First-principles data

perovskite RbCaH3 by r²SCAN+rVV10 => mean atomic volume 18.1 Å^3/atom; vs observed: volume = 18.80 Å³/atom (diffraction)
Sr2LaSbO6 (space group No. 14) by DFT (r2SCAN) => mean atomic volume 15.1 Å^3/atom
Cu2GeO3 (space group No. 9) by hybrid DFT (HSE06) => mean atomic volume 12.9 Å^3/atom
lambda-WFe2 by DFT (r2SCAN) => mean atomic volume 12.9 Å^3/atom
spinel CuCo2Se4 (space group Fd-3m) by DFT (r2SCAN) => mean atomic volume 17.6 Å^3/atom
ordered ZnSe0.2S0.8 (space group No. 82) by r²SCAN+rVV10 => mean atomic volume 19.9 Å^3/atom
ordered Zr0.8Ti0.2C (space group No. 166) by DFT (r2SCAN) => mean atomic volume 12.5 Å^3/atom
Hf3Ni3Sb4 (space group No. 220) by DFT (PBEsol) => mean atomic volume 18.1 Å^3/atom
Sc3Te2S2 (space group No. 166) by r²SCAN+rVV10 => mean atomic volume 23.2 Å^3/atom
NaAg8Al4 (space group I4/mmm) by DFT (r2SCAN) => mean atomic volume 17.6 Å^3/atom
Hf3AuN (space group No. 221) by DFT (r2SCAN) => mean atomic volume 16.8 Å^3/atom
NbS (space group No. 187) by DFT (PBEsol) => mean atomic volume 15.2 Å^3/atom; vs observed: volume = 15.55 Å³/atom (diffraction)
Mg3BiSb (space group No. 156) by DFT (r2SCAN) => mean atomic volume 26.9 Å^3/atom
CaAg9Al2 (space group No. 141) by DFT (r2SCAN) => mean atomic volume 18.7 Å^3/atom
Mn2Fe3Ga3 (space group No. 47) by DFT (r2SCAN) => mean atomic volume 13.1 Å^3/atom
Er2InTe (space group No. 166) by DFT (r2SCAN) => mean atomic volume 28.5 Å^3/atom